Calculated properties

With r²SCAN, we obtain for trigonal PtLaSbO6 [P312] (-1.6% equibiaxial strain in (0001)) a lattice parameter a of 5.189 angstrom, a unit-cell edge length c of 5.319 angstrom, a density ρ of 7.386 g/cm^3, a mean NN distance of 2.041 angstrom, a shortest O–X distance (X in the first shell) of 1.989 angstrom and a longest O–neighbour distance in the first coordination sphere of 2.007 angstrom.

Calculations on SrRhZnAl2 [I4mm] with optB88-vdW yield a formation enthalpy of -0.57 eV/atom.

Calculations on rhombohedral Al2In3NAs4 [R3m] with GGA-PBEsol yield a bulk modulus K of 69 GPa.

Calculations on Mg5CdO6 [Amm2] (on the lattice of Mg5ZnO6) with r²SCAN yield a calculated electronic band gap of 2.11 eV.

With SCAN+rVV10, we obtain for monoclinic Ge3S5Se [Cm] (+1% equibiaxial strain in (001)) an average volume per atom of 20.7 A^3/atom.

Experiment gives VLuO4 (I41/amd) an optical gap of 3.76 eV (at an unstated temperature, by optical absorption, on a single crystal). Calculations on zircon-type VLuO4 [I41/amd] with B3LYP+SOC yield a calculated electronic band gap of 4.78 eV.

With MACE-MPA-0 (machine-learned potential), we obtain for cubic AgAuZr6 [Pm-3] a polycrystalline longitudinal sound velocity of 4.529 km/s, an aggregate shear-wave velocity VS of 2.199 km/s and a θD from the mean sound velocity of 267.5 K.

Calculations on monoclinic Ga3Hf4Si5 [Cm] with GGA-PBEsol (remark: without LO-TO splitting) yield a highest-frequency Γ mode without LO–TO splitting of 377 cm⁻¹.